Formula & Space group & System & Theory & Remark & Magnetization M [μ_B/atom] & measured \\
\hline
Cu2FeSiSe4 & Fmm2 & - & DFT-HSE06 & - & 0.00 & - \\
FeScO$_{3}$ & No. 38 & - & DFT-PBEsol & not the ground state & 0.85 & - \\
Mg$_{2}$Mn$_{3}$STe$_{4}$ & No. 160 & - & DFT-PBEsol & not the ground state & 1.49 & - \\
GaFe$_{2}$Mn & No. 225 & - & DFT-r2SCAN & not the ground state & 1.96 & - \\
GaAu$_{2}$Mn & No. 225 & +1.2% uniaxial strain along [110] & HISS & - & 1.13 & - \\
SnCrO$_{2}$ & No. 194 & +1.5% biaxial strain in the (11-20) plane & LDA (VWN) & - & 0.73 & - \\
Sn$_{4}$GaZnMn$_{6}$ & No. 191 & - & rMS-RPBEl & - & 1.34 & - \\
barium gadolinium tantalate & No. 225 & on the lattice of Ba2ScTaO6 & DFT-HSE06 & - & 0.70 & - \\
AlFeCo$_{2}$ & No. 225 & -1.2% uniaxial strain along [001] & PBEsol+SOC & - & 1.23 & unstrained AlFeCo2 (Fm-3m): saturation moment per atom = 1.317 μB \\
MoKCs$_{2}$Br$_{4}$F$_{2}$ & No. 139 & - & DFT-PBEsol & - & 0.30 & - \\
CuTi & No. 11 & on the lattice of TiPt & DFT (LDA) & - & 0.06 & - \\
CuIn$_{2}$O$_{4}$ & No. 130 & on the lattice of Bi2CuO4 & DFT-r2SCAN & - & 0.14 & - \\
antiperovskite manganese copper nitride & - & - & BEEF-vdW & not the ground state & 1.90 & - \\
AuNi & No. 166 & - & DFT (LDA) & - & 0.19 & - \\
MnPtS$_{4}$ & No. 10 & - & r2SCAN+rVV10+SOC & not the ground state & 0.50 & - \\
Co$_{2}$Fe$_{3}$Zr & No. 44 & - & PBEsol+SOC & - & 1.58 & - \\